crystal & space group & system & functional & remark & result & experiment \\
\hline
A-lanthanum(III) oxide & - & under 6 GPa pressure & PET-OMAD-S (machine-learned potential) & doubtful: it relaxed to a cell whose proportions differ from the given one's by over 8% & V/N 15.1 A^3/atom & La2O3 (Ia-3) at ambient pressure: volume = 18.62 Å³/atom (diffraction) \\
SnTiPb$_2$O$_6$ & Pmm2, orthorhombic & biaxially strained by +0.5% in the (010) plane & MACE-MPA-0 (machine-learned potential) & - & energy relative to the unstrained structure 0.370 meV per atom; mean in-plane stress (negative in compression) 0.853 GPa & - \\
zirconium oxide (ZrO$_2$) & P4$_2$/nmc, tetragonal & biaxially strained by -1.2% in the (001) plane & CHGNet 0.3.0 (machine-learned potential) & - & V/N 11.5 A^3/atom & unstrained ZrO2 (P42/nmc): volume = 11.16 Å³/atom (diffraction) \\
MnYSi & P4/nmm, tetragonal & - & PW91 & - & N(E) within ~0.2 eV of E$_F$ 0.785 states/eV per atom; spin polarization P close to the Fermi level -39.81 %; max. atomic spin moment m$_s$ 1.900 μ_B & - \\
LaTe3 & Cmcm & -1% uniaxial strain along [010] & DFT-LDA & - & N(E) within ~0.2 eV of E$_F$ 0.276 states/eV per atom; energy relative to the unstrained structure 0.496 meV per atom; longitudinal stress in uniaxial tension (+) or compression (−) -0.521 GPa & - \\
InCuAg$_2$ & Pmm2, orthorhombic & - & PET-MAD-S 1.6 (machine-learned potential) & - & bulk modulus K 92 GPa & - \\
TiMoS5 & Pmn21 & - & PET-MAD-S 1.6 (machine-learned potential) & doubtful: it relaxed to a cell whose proportions differ from the given one's by over 8% & isotropic shear modulus μ (Hill approximation) 11.82 GPa; Hill-averaged Young's modulus 30.76 GPa & - \\
1T-tantalum(IV) selenide & - & - & PBE+D3(BJ) & - & resistivity–mean free path product in the basal plane 11.28 10⁻¹⁶ Ω m²; ρλ product along [001] 28.24 10⁻¹⁶ Ω m²; energy relative to the 2H phase 9.66 meV per atom & - \\
ordered Na$_{0.5}$Li$_{0.5}$TaO$_3$ & Amm2, orthorhombic & - & GGA-PBE & - & density ρ 6.419 g/cm³; average nearest-neighbor distance 1.985 Å; lattice parameter a 7.902 Å; length of lattice vector b 5.581 Å; length of lattice vector c 5.724 Å; average nearest-neighbor distance at the 12-coordinate Na site 2.836 Å & - \\
bromine(III) fluoride (BrF$_3$) & Cmc2$_1$, orthorhombic & uniaxial [001] strain of +1% & HSE06@PBE & - & calculated electronic band gap 3.93 eV & - \\
trilithium bismuthide (Li$_3$Bi) & P6$_3$/mmc, hexagonal & - & PET-OMAD-S (machine-learned potential) & - & enthalpy of formation -0.55 eV atom⁻¹ & Li3Bi (Fm-3m): formation enthalpy = -232.3 kJ/mol \\
hcp yttrium & P6$_3$/mmc, hexagonal & - & r²SCAN & - & N(E) within ~0.2 eV of E$_F$ 1.869 states/eV per atom; average band velocity magnitude at E$_F$ 2.836 10⁵ m/s & - \\